DFT-PBEsol run on HgTe (P3221) finished: volume per atom = 29.9 Å3/atom; vs measured: HgTe (F-43m): volume = 33.50 Å³/atom (diffraction)
DFT-PBEsol run on Sn₃PtS₃Se₃Te₂ (Pm) finished: volume per atom = 25.2 Å3/atom
rVV10 run on SnO (Pnma) finished: volume per atom = 19.8 Å3/atom; vs measured: SnO (P4/nmm): volume = 17.46 Å³/atom (diffraction)
PET-OMat-S (machine-learned potential) run on InGaAl₂Se₂S₄ (Pm) finished: volume per atom = 25.4 Å3/atom
GFN1-xTB (tight binding) run on ZrSi2N4 (Cc) finished: volume per atom = 11.7 Å3/atom
AM05 run on KLaTi2O6 (I-42m) finished: volume per atom = 11.8 Å3/atom
PET-MAD-S 1.6 (machine-learned potential) run on rock-salt AlAs (Fm-3m) finished: volume per atom = 18.3 Å3/atom; vs measured: AlAs (F-43m): volume = 22.67 Å³/atom (diffraction)
MACE-MPA-0+D3(BJ) (machine-learned potential) run on MoSSe (P-3m1) finished: volume per atom = 19.0 Å3/atom
DFT (LDA) run on AlInN₂ (R3̄m) finished: volume per atom = 10.2 Å3/atom
DFT-PBE run on Pd₄N (Pm3̄m) finished: volume per atom = 14.0 Å3/atom
MACE-MPA-0 (machine-learned potential) run on FeNi₂Zn (Pmmm) finished: volume per atom = 11.9 Å3/atom
MACE-MPA-0+D3(BJ) (machine-learned potential) run on BaHgO₂ (R3̄m) finished: volume per atom = 24.2 Å3/atom; vs measured: BaHgO2 (P6322): volume = 20.59 Å³/atom (diffraction)
DFT-PBEsol run on Ga₂Te₅ (I4/m) finished: volume per atom = 30.1 Å3/atom
DFT-PBEsol run on HgSn₃ (P6₃/mmc) finished: volume per atom = 25.5 Å3/atom
PET-OMat-S (machine-learned potential) run on TaNbAl₆ (C2/m) finished: volume per atom = 16.0 Å3/atom
PET-MAD-S 1.6 (machine-learned potential) run on InAl₂As₃ (I4̄m2) finished: volume per atom = 24.6 Å3/atom
DFT (r2SCAN) run on Pd₁₂InPb₃ (Im3̄m) finished: volume per atom = 16.7 Å3/atom
MACE-MPA-0 (machine-learned potential) run on cubic BaSnO3 (Pm-3m) finished: volume per atom = 14.6 Å3/atom; vs measured: volume = 13.87 Å³/atom (diffraction)
optB88-vdW run on Sn8SSe5Te2 (Pm) finished: volume per atom = 30.9 Å3/atom
MACE-MPA-0+D3(BJ) (machine-learned potential) run on CdHgZn₂SeS₃ (Pm) finished: volume per atom = 23.2 Å3/atom
DFT (r2SCAN) run on Na (Im3̄m) finished: volume per atom = 37.7 Å3/atom; vs measured: volume = 37.71 Å³/atom (5 K, diffraction)
DFT-PBEsol run on MoO3 (P4/nmm) finished: volume per atom = 14.0 Å3/atom; vs measured: MoO3 (Pnma): volume = 12.69 Å³/atom (diffraction)
DFT-PBEsol run on Hf₃ZrO₈ (I4̄2m) finished: volume per atom = 10.9 Å3/atom
PET-OMat-S (machine-learned potential) run on Sn₄InSb₃Se₁₀ (Pm) finished: volume per atom = 29.0 Å3/atom